tetragonal manganese iron magnesium nitride MnFe2MgN (#123), -1% biaxial strain in the (001) plane
functional: hybrid DFT (HSE06)
calculated band gap E_g: 0.00 eV

tetragonal intermetallic Ta5VCr2 (#139), +4.5% biaxial strain in the (110) plane
functional: DFT (r2SCAN)
calculated band gap E_g: 0.00 eV

AuPbBi (P3m1), +2% biaxial strain in the (0001) plane
functional: hybrid DFT (HSE06)
calculated band gap E_g: 0.00 eV

PbCd4Te5 (I4/mmm)
functional: DFT (r2SCAN)
calculated band gap E_g: 0.00 eV

Sc2Ga3 (Immm), +1.5% biaxial strain in the (100) plane, other dimensions held
functional: DFT (r2SCAN)
calculated band gap E_g: 0.00 eV

orthorhombic In7GaP2As6 (#25)
functional: hybrid DFT (HSE06)
calculated band gap E_g: 0.64 eV

monoclinic Ca2LaPO6 (#14)
functional: DFT (PBEsol)
calculated band gap E_g: 3.71 eV

BaBiSe2F (P4/nmm), +1.5% uniaxial strain along [110]
functional: DFT (r2SCAN)
calculated band gap E_g: 0.90 eV

monoclinic cesium silver gold selenide CsAgAu2Se2 (#12), +1.6% biaxial strain in the (001) plane, other dimensions held
functional: MS1
calculated band gap E_g: 2.06 eV

monoclinic C18H10Cl2Sb2O4 (#14)
functional: HISS+SOC
calculated band gap E_g: 0.00 eV

monoclinic lutetium tantalum selenide LuTaSe4 (#13), +5.4% shear strain between [001] and [010]
functional: WC
calculated band gap E_g: 0.55 eV

monoclinic zirconium vanadium cobalt germanide ZrV3Co4Ge4 (#6)
functional: DFT (r2SCAN)
calculated band gap E_g: 0.00 eV

cubic cesium lithium aluminum hydride Cs2LiAlH6 (#225)
functional: LAK
calculated band gap E_g: 2.92 eV

monoclinic GeCl2Br2 (#15), at 1.5 GPa
functional: PBEsol+D3
calculated band gap E_g: 2.50 eV

Cd6TiO8 (Fm-3m), at 6 GPa
functional: LC-ωPBE
calculated band gap E_g: 7.05 eV

cubic intermetallic Li3Sn (#225)
functional: N12-SX
calculated band gap E_g: 0.00 eV

Rb2CoF4 (I4/mmm), spins ferromagnetic
functional: DFT (r2SCAN)
remark: doubtful: the run may have ended in a false, metastable or unconverged electronic or spin state
calculated band gap E_g: 0.00 eV

monoclinic InB3N4 (#8)
functional: hybrid DFT (HSE06)
calculated band gap E_g: 1.49 eV

Hf2SSe3 (P3m1), -1% biaxial strain in the (0001) plane
functional: rev-vdW-DF2
calculated band gap E_g: 0.17 eV
experiment: unstrained Hf2SSe3 (alloy, P-3m1): band gap = 1.35 eV (300 K, optical absorption edge)

B2 YPd
functional: mBEEF
calculated band gap E_g: 0.00 eV

rhombohedral yttrium rhodium hydride YRhH6 (#166), -3% uniaxial strain along [0001], other dimensions held
functional: PBE0
calculated band gap E_g: 2.63 eV

RbBrF6 (R-3m), on the lattice of CsBrF6
functional: RS-DDH
calculated band gap E_g: 7.28 eV

Au5Zn4Ge (P4/mmm)
functional: HISS
calculated band gap E_g: 0.00 eV

orthorhombic calcium tin oxide Ca2SnO4 (#70)
functional: DFT-LDA
calculated band gap E_g: 2.40 eV
experiment: Ca2SnO4 (Pbam): band gap = 5.05 eV

tetragonal calcium vanadium oxide Ca3V2O7 (#139), on the lattice of Sr3V2O7
functional: DFT (r2SCAN)
calculated band gap E_g: 0.00 eV

rhombohedral intermetallic Cu4In2Sn (#166)
functional: DFT (r2SCAN)
calculated band gap E_g: 0.00 eV

chalcopyrite CdGeAs2 (#122), +1.5% biaxial strain in the (110) plane, other dimensions held
functional: PBEsol+D3
calculated band gap E_g: 0.00 eV
experiment: unstrained CdGeAs2 (I-42d): band gap = 0.57 eV

ordered chalcopyrite ZnSnP2, +2% biaxial strain in the (001) plane
functional: B3LYP
calculated band gap E_g: 1.72 eV
experiment: unstrained ZnSnP2 (chalcopyrite, I-42d): band gap = 1.66 eV (at Γ)

MgAg5Al4 (P4/mmm), on the lattice of MgPd5Al4
functional: DFT-LDA
calculated band gap E_g: 0.00 eV

rhombohedral ZrSHCl (#160)
functional: HSE06+D3(BJ)
calculated band gap E_g: 3.04 eV

tetragonal intermetallic Ca5PdAg4 (#123), +1% uniaxial strain along [100], other dimensions held
functional: r2SCAN+SOC
calculated band gap E_g: 0.00 eV

tetragonal strontium rhodium silicide SrRh2Si2 (#139)
functional: hybrid DFT (HSE06)
calculated band gap E_g: 0.00 eV